DFT results

- VNiCo<sub>4</sub>S<sub>8</sub> (R3m), under biaxial strain of +3% in the (0001) plane: r²SCAN+rVV10 maximum local spin moment 2.213 μ_B
- VGaO<sub>4</sub> (C2/m): DFT-r2SCAN formation energy -2.34 eV/atom
- SnAuRhTi (F-43m): DFT-PBEsol (remark: doubtful: the cell is unstable against strain in DFT) elastic modulus C<sub>11</sub> 132.3 GPa, elastic modulus C<sub>12</sub> 188.5 GPa, elastic modulus C<sub>44</sub> -26.18 GPa
- MnMg<sub>3</sub>O<sub>4</sub> (Cmmm): DFT-PBEsol (remark: not the ground state) formation energy -2.36 eV/atom
- Ca<sub>3</sub>GeO (Imma), +2% axial strain in the [100] direction: DFT-PBEsol E(ε) − E(0) 2.992 meV/atom, longitudinal stress in uniaxial tension (+) or compression (−) 2.312 GPa
- WTe<sub>2</sub> (P-6m2): DFT-HSE06 calculated band-gap energy 1.32 eV [expt.: WTe2 (6-layer polytype, Pmn21): band gap 0.03 eV (film, doped, 2 layers, 10 K, ARPES)]
- Fe4Pt3Pd (Pmmm): MACE-MPA-0 (machine-learned potential) bulk modulus K 196 GPa
- Cd<sub>2</sub>As<sub>3</sub>I (C2/c), under biaxial strain of +2% in the (010) plane: DFT-PBEsol electron band mass 0.25 mₑ
- Sr3HfTiO7 (I4mm), +1.5% biaxial strain in the (110) plane: DFT-r2SCAN (110) out-of-plane strain -0.998 %
- Al<sub>4</sub>FeCr<sub>3</sub> (P4/mmm): DFT-r2SCAN (remark: not the ground state) reflectivity at 589 nm 48.59 %, RI at 589 nm 3.478, k (589 nm) 2.647, RI at 193 nm 2.371, k (193 nm) 2.028
- Ga<sub>2</sub>S<sub>3</sub> (R-3m), at 4.5 gigapascals: rVV10 volume per atom 18.1 Å³ per atom [expt.: Ga2S3 (Cc) at ambient pressure: volume 21.34 Å³/atom (294 K, diffraction)]
- Cu2ZnGeS4 (P1): DFT-PBEsol ΔE vs. I-42m order 5.212 meV/atom
- ordered PtS<sub>0.5</sub>Se<sub>1.5</sub>, two-dimensional (2D) nanosheet, in the unit cell of Ge<sub>2</sub>SSe<sub>3</sub>: HSE03 calculated minimum vertical band gap 2.020 eV
- SnCuNi (Imma), at 4.5 gigapascals: HSE03 density of states within about 0.2 eV of the Fermi energy 0.357 states/eV per atom
- Fe<sub>3</sub>Mn<sub>13</sub> (Amm2), under biaxial strain of -1.2% in the (100) plane: DFT-PBEsol (remark: doubtful) net magnetization 0.07 μB/atom
- BiCoRh<sub>2</sub> (I4/mmm), spin spiral with a rotation angle of 120°: HSE12s (remark: doubtful) total energy relative to the calculation initialised with parallel magnetic moments 51.15 meV per Co atom
- IrRu<sub>5</sub>W<sub>2</sub> (Amm2): MACE-MPA-0 (machine-learned potential) formation energy -0.15 eV/atom
- AuCuCs<sub>2</sub>Cl<sub>2</sub>Br<sub>4</sub> (I4/mmm), -2% axial strain in the [100] direction: MACE-MPA-0 (machine-learned potential) volume per atom 34.5 Å³ per atom
- NiPdPt<sub>2</sub>Fe<sub>2</sub> (P4mm): EAM (force field) bulk modulus K 191 GPa
- AlTiS<sub>3</sub> (Pnma): DFT-r2SCAN formation energy -1.27 eV/atom
- Y<sub>2</sub>SrS<sub>3</sub> (Immm): r²SCAN-L density of states within about 0.2 eV of the Fermi energy 0.364 states/eV per atom, ΔE relative to P-3m1 (form 1) 31.24 meV/atom
- PtHf<sub>3</sub>S<sub>4</sub>Te<sub>4</sub> (P2/m), under biaxial strain of +1% in the (100) plane: r²SCAN+D3(BJ) lattice parameter a 6.603 Å, cell length b 3.785 Å, unit-cell parameter c 12.89 Å, volumetric mass density 7.063 g/cm³, average nearest-neighbor distance ⟨d<sub>NN</sub>⟩ 2.626 Å, smallest first-neighbour distance of tellurium 2.851 Å
- Sc<sub>4</sub>SiSe<sub>2</sub>S (Fmmm): DFT-PBEsol calculated band-gap energy 0.00 eV
- WNb<sub>3</sub>Te<sub>2</sub>S<sub>2</sub>Se<sub>4</sub> (Pm): DFT (LDA) calculated band-gap energy 0.00 eV
- AuScBaTe<sub>3</sub> (Cmcm), under biaxial strain of -1.6% in the (001) plane: PET-OMat-S+D3(BJ) (machine-learned potential) E(ε) − E(0) 4.736 meV/atom, avg. in-plane stress (+ = tension) -1.676 GPa
- Hf2Rh6C (Fm-3m): DFT-r2SCAN bulk modulus K 251 GPa
- CoRbO<sub>2</sub> (P6<sub>3</sub>/mmc): DFT-r2SCAN θ<sub>D</sub> from the mean sound velocity 539.2 K
- TlCs<sub>2</sub>As (Amm2): DFT-PBEsol volume per atom 42.5 Å³ per atom
- Z-phase CrTaN: DFT-PBEsol lowest optical-branch frequency at the BZ center (negative for an imaginary mode) 107.4 cm⁻¹
- MgPb<sub>4</sub>S<sub>5</sub> (I4): DFT-PBEsol hole effective mass m<sub>h</sub>* harmonically averaged over directions 0.273 mₑ, G<sub>H</sub> 29.24 GPa, E<sub>VRH</sub> 74.71 GPa, elastic modulus C<sub>11</sub> 123.9 GPa, elastic modulus C<sub>12</sub> 32.97 GPa
- 2H-CuScO<sub>2</sub>: HLE17 calculated minimum vertical band gap 3.041 eV [expt.: CuScO2 (3-layer polytype, R-3m): optical gap 3.88 eV (powder, UV-vis absorption spectra)]
- ZnAg<sub>2</sub>GeSe<sub>3</sub>Te (Cm): PET-OMat-S (machine-learned potential) (remark: without LO-TO splitting) highest optical phonon frequency at Γ 241 cm⁻¹